DFT results

compound	symmetry	system	functional	remark	result	observed
Na2CsRbSeS	Imm2, #44	-	HSE06	-	shear sound speed (polycrystalline) 1.768 km/s; ΘD (elastic) 186.7 K	-
NiWTe	P3m1	-	r2SCAN+rVV10	-	average volume per atom 16.9 Å3/atom	-
InYO3	P63/mmc, #194	-	HSE06	-	average volume per atom 14.1 Å3/atom	InYO3 (P63cm): volume = 13.86 Å³/atom (diffraction)
Sn2Si3C3	Pm, #6	-	LDA	-	average volume per atom 14.5 Å3/atom	-
MoTiCN	P-6, #174	-	BEEF-vdW	-	DOS within ~0.4 eV of EF 0.458 states/eV per atom	-
orthorhombic MoB	-	ε_biax = -1.6% in the (001) plane	HLE17	-	DOS within ~0.2 eV of EF 0.450 states/eV per atom; mean Fermi velocity ⟨vF⟩ 5.603 10⁵ m/s	-
ordered Al0.75In0.25N	P-43m, #215	-	SCAN+rVV10	-	average volume per atom 11.5 Å3/atom	-
ordered HfS0.5Se1.5	C2/m, #12	-	M06-SX	-	theoretical smallest valence-to-conduction band gap at the same k-point 1.494 eV	HfS0.5Se1.5 (alloy, P-3m1): band gap = 1.35 eV (300 K, optical absorption edge)
ordered Zn0.5Hg0.5Se	Cmmm, #65	-	r2SCAN	-	harmonic average of the effective mass of holes over crystal directions 0.133 m0; highest Gamma-point phonon wavenumber of the calculated cell 212.4 1/cm; alloy formation enthalpy from the P42/mnm parent compounds HgSe and ZnSe 15.52 meV/atom	-
Bi2Cs2O5	P1, #1	uniaxially strained by -2.25% along [100], zero transverse strain	PBEsol	-	wavenumber of the lowest-lying optical phonon at the Brillouin zone centre (negative if imaginary) 35.49 1/cm; average ε∞ 4.215; long-wavelength refractive index n∞ averaged over polarisation directions 2.053	-
Ta2Nb3CN4	P-6m2	-	PBEsol	-	room-temperature resistivity 22.8 μΩ cm	-
TlAgCs2F6	Fm-3m, #225	-	r2SCANh	-	theoretical E_gap 2.22 eV	-
CrTi5	Cmmm, #65	-	r2SCAN	-	average volume per atom 16.2 Å3/atom	-
NiC2N2Se2	C2/m	-	r2SCAN+rVV10	-	mass density 3.692 g/cm^3; ⟨dNN⟩ 1.454 Å; a 10.64 Å; unit cell dimension b 3.763 Å; c-axis lattice parameter 6.160 Å; ∠(a, c) of the conventional cell 101.5 degrees	-
NiVSi	Imma, #74	-	r2SCAN	-	formation energy -0.56 eV atom⁻¹	-
CuCo4Y5	P4/mmm, #123	keeping the Sc5Co4Cu lattice	r2SCAN	-	⟨dNN⟩ 2.700 Å; average distance from the Y site to the atoms in its nearest-neighbour shell 2.789 Å	-
Na3SbS2Se2	Fmm2, #42	-	r2SCAN+D3(BJ)-ATM	-	theoretical E_gap 1.82 eV	-
PN2Br5	P1	-	HSE06+D3(BJ)	-	wavenumber of the lowest-lying optical phonon at the Brillouin zone centre (negative if imaginary) 19.55 1/cm	-
KClF	I4/mmm, #139	-	PBEsol+D3	-	highest Gamma-point phonon wavenumber of the calculated cell 442.2 1/cm	-
SrCaTi2SnO8	Cm	-	PBEsol	-	average volume per atom 13.3 Å3/atom	-
wurtzite ZnTe	P63mc	-	r2SCAN	-	a 4.313 Å; c-axis lattice parameter 7.097 Å; mass density 5.606 g/cm^3; ⟨dNN⟩ 2.647 Å	a = 4.27, c = 6.99 Å (diffraction); ZnTe (zincblende, F-43m): density = 5.636 g/cm³
CaSrBa2O8	Immm, #71	-	r2SCAN	-	highest Gamma-point phonon wavenumber of the calculated cell 931.1 1/cm	-
AlTiSc2O	P4/mmm, #123	-	LDA+U+SOC	-	DOS within ~0.2 eV of EF 0.708 states/eV per atom	-
AlBr2	C2/m, #12	-	LDA	doubtful: it relaxed to a cell whose proportions differ from the given one's by over 8%	average volume per atom 29.6 Å3/atom	-